Task: estimate the r2SCAN result for BaNiSn3 in No. 107.
Answer: volume per atom 25.6 Å^3/atom

Q: What does r2SCAN give for NaBi3O4Br2 in No. 38?
A: The volume per atom is 19.7 Å^3/atom.

Task: estimate the r2SCAN result for MoBeB in No. 187.
Answer: volume per atom 9.3 Å^3/atom

Task: estimate the r2SCAN result for Ac2CdO4 in No. 139.
Answer: volume per atom 17.0 Å^3/atom

As measured, CuAlBr4 (P-42c) has a volume of 29.04 Å³/atom (293 K, diffraction).
Task: estimate the rev-vdW-DF2 result for CuAlBr4 in No. 112.
Answer: volume per atom 28.4 Å^3/atom

Task: estimate the PBEsol result for Cs2Na3(CN2)2(N3) in No. 8.
Answer: volume per atom 16.1 Å^3/atom

When InS (Pnnm) is measured, the volume is 23.29 Å³/atom (diffraction).
Q: What does r2SCAN give for InS in No. 58?
A: The volume per atom is 24.9 Å^3/atom.

Experiment gives NiAl (Pm-3m) a volume of 11.96 Å³/atom (diffraction).
Q: What does r2SCAN give for NiAl in No. 198?
A: The volume per atom is 12.0 Å^3/atom.

Task: estimate the PBE result for ScAgZnAsP in No. 156.
Answer: volume per atom 19.0 Å^3/atom

Experimentally, ZrPdAs (Pmmn) has a volume of 16.72 Å³/atom (diffraction).
Task: estimate the r2SCAN result for ZrPdAs in Pnma.
Answer: volume per atom 17.2 Å^3/atom

As measured, Fe3Pd (Pm-3m) has a volume of 13.91 Å³/atom (diffraction).
Q: What does r2SCAN give for Fe3Pd in No. 225?
A: The volume per atom is 12.9 Å^3/atom.

In the lab, NaRhO2 (R-3m) shows a volume of 10.75 Å³/atom (diffraction).
Task: estimate the r2SCAN result for NaRhO2 in No. 186.
Answer: volume per atom 10.9 Å^3/atom

Experimentally, Na4Sn3F10 (C2/c) has a volume of 18.19 Å³/atom (diffraction).
Task: estimate the r2SCAN result for Na4Sn3F10 in No. 15.
Answer: volume per atom 17.2 Å^3/atom

Task: estimate the r²SCAN+D4 result for AgH3F4 in No. 148.
Answer: volume per atom 9.7 Å^3/atom

Q: What does r2SCAN give for PmDyHg2 in No. 225?
A: The volume per atom is 26.2 Å^3/atom.

Q: What does r2SCAN give for CsAu4 in No. 69?
A: The volume per atom is 33.4 Å^3/atom.

In the lab, Ag2NiO2 (C2/m) shows a volume of 11.82 Å³/atom (diffraction).
Task: estimate the r2SCAN result for Ag2NiO2 in No. 12.
Answer: volume per atom 11.9 Å^3/atom

Task: estimate the r2SCAN result for KBaOs4P4 in No. 65.
Answer: volume per atom 20.1 Å^3/atom

Measurements on BaH2 (Pnma) find a volume of 18.54 Å³/atom (diffraction).
Q: What does r²SCAN+rVV10 give for BaH2 in No. 129?
A: The volume per atom is 18.4 Å^3/atom.

Task: estimate the HSE06 result for NaSrBiF6 in No. 143.
Answer: volume per atom 14.1 Å^3/atom

Q: What does r2SCAN give for Ca4Ga3Al3O12Te in No. 218?
A: The volume per atom is 17.3 Å^3/atom.

Q: What does r2SCAN give for Sr2AgBiS4 in No. 65?
A: The volume per atom is 25.2 Å^3/atom.

Task: estimate the r2SCAN result for CeRuPN in No. 129.
Answer: volume per atom 16.4 Å^3/atom

As measured, Ga2S3 (Cc) has a volume of 21.34 Å³/atom (294 K, diffraction).
Task: estimate the PBEsol result for Ga2S3 in No. 5.
Answer: volume per atom 20.8 Å^3/atom

In experiments on V3Pt (Pm-3n), the volume is 13.95 Å³/atom (diffraction).
Task: estimate the r2SCAN result for A15 V3Pt.
Answer: volume per atom 13.8 Å^3/atom

Task: estimate the r2SCAN result for Na2(N3)Cl in No. 166.
Answer: volume per atom 17.3 Å^3/atom

Task: estimate the r2SCAN result for ScTc3C in Pm-3m.
Answer: volume per atom 14.0 Å^3/atom

Task: estimate the r2SCAN result for KGa2Sn2 in I4/mmm.
Answer: volume per atom 26.3 Å^3/atom

Task: estimate the PBE result for PtBeSi in No. 62.
Answer: volume per atom 13.4 Å^3/atom

Q: What does r2SCAN give for Mg3TiN3F in R3m?
A: The volume per atom is 9.9 Å^3/atom.

Task: estimate the r2SCAN result for PbSnS2 in R-3m.
Answer: volume per atom 25.6 Å^3/atom

Task: estimate the r2SCAN result for La4Mg2Be3Si5 in No. 38.
Answer: volume per atom 20.9 Å^3/atom